First-principles data

CdTaNO2 (P4mm) / HISS+SOC / volume: 13.0 Å³ per atom
ZrTiO4 (P2/c) / SevenNet-l3i5 (machine-learned potential) / volume: 11.0 Å³ per atom
Ag3Cu3Sn2 (R3m), at 4.5 GPa / DFT (r2SCAN) / volume: 15.9 Å³ per atom
As₅B₆Sb (No. 8), -2% isotropic strain within the (001) plane / hybrid DFT (HSE06) / volume: 13.8 Å³ per atom
B₄In₂PSb₅ (No. 8) / PET-OMat-S (machine-learned potential) / volume: 22.0 Å³ per atom
Cu₄In₄Mg₃Pb₃ (No. 8), Cm ordered phase, 38% dissimilar pairs / DFT (PBEsol) / volume: 20.9 Å³ per atom
MgH2 (Pnma) / MACE-MPA-0 (machine-learned potential) / volume: 8.3 Å³ per atom [experiment: MgH2 (P42/mnm): volume 10.27 Å³/atom (diffraction)]
filled skutterudite CaFe₄Sb₁₂, ferromagnetically ordered / DFT (PBEsol) / volume: 21.9 Å³ per atom
A15 GeV₃ (No. 223), [110] axis strained uniaxially by +0.5% / DFT (r2SCAN) / volume: 13.3 Å³ per atom [experiment: unstrained GeV3 (Pm-3n): volume 13.55 Å³/atom (diffraction)]
Ag₃FO₄S (No. 215) / DFT (r2SCAN) / volume: 13.8 Å³ per atom
B₂In₄P₅Sb (No. 156) / DFT (r2SCAN) / volume: 22.2 Å³ per atom
cubic perovskite strontium metasilicate, -1.5% isotropic strain within the (001) plane / hybrid DFT (HSE06) / volume: 9.6 Å³ per atom [experiment: unstrained SrSiO3 (C2/c): volume 14.87 Å³/atom (293 K, diffraction)]
Sr2HfPtO6 (C2/m), at 10 GPa / vdW-DF2 / volume: 13.2 Å³ per atom
As₄Te₃ (No. 166) / rev-vdW-DF2 / volume: 26.1 Å³ per atom
Ag₇Ga₂ (No. 164) / PBEsol+D3(BJ) / volume: 15.8 Å³ per atom
HgSSeZn (No. 156) / hybrid DFT (HSE06) / volume: 24.5 Å³ per atom
Ga2In2B2AsSb5 (Pmm2), at 3 GPa / DFT (r2SCAN) / volume: 24.7 Å³ per atom
Pb₅S₂Se₂Te (No. 71) / DFT (PBEsol) / volume: 28.3 Å³ per atom
D019 trititanium aluminide, +1.2% isotropic strain within the (10-10) plane / DFT (PBEsol) / volume: 16.4 Å³ per atom [experiment: unstrained Ti3Al (P63/mmc): volume 16.72 Å³/atom (300 K, diffraction)]
Cd2CuHgTe4 (Pmm2) / DFT (r2SCAN) / volume: 32.3 Å³ per atom
CS₁₄ (No. 166), P = 0.5 GPa / rVV10 / volume: 24.6 Å³ per atom [experiment: CS14 (R-3m) at ambient pressure: volume 25.30 Å³/atom (diffraction)]
stannous telluride (SnTe) (No. 62) / rev-vdW-DF2 / volume: 32.1 Å³ per atom [experiment: SnTe (Fm-3m): volume 31.55 Å³/atom (diffraction)]
C₄H₅BrN₂O (No. 2), P = 1 GPa / rVV10 / volume: 10.2 Å³ per atom [experiment: C4H5BrN2O (P-1) at ambient pressure: volume 11.53 Å³/atom (293 K, diffraction)]
Pt₅W (No. 123) / DFT (PBEsol) / volume: 15.1 Å³ per atom
Ca₂NbO₆Sc (No. 225) / DFT (r2SCAN) / volume: 12.9 Å³ per atom
VCrB4 (Pmma) / r2SCAN+rVV10 / volume: 7.8 Å³ per atom
C₂Cl₄N₃P (No. 63) / HSE06+D3 / volume: 20.5 Å³ per atom
Cd5SnS5Se (P3m1) / MACE-MPA-0 (machine-learned potential) / volume: 21.9 Å³ per atom
Al₃As₄Ga (No. 160) / GFN1-xTB (tight binding) / volume: 22.3 Å³ per atom
Cu₄HgS₅ (No. 82) / DFT (PBEsol) / volume: 18.3 Å³ per atom
ZrNiAuSi2 (I-4m2) / AM05 / volume: 15.1 Å³ per atom
CrTa₂Te₆ (No. 12) / rVV10 / volume: 28.1 Å³ per atom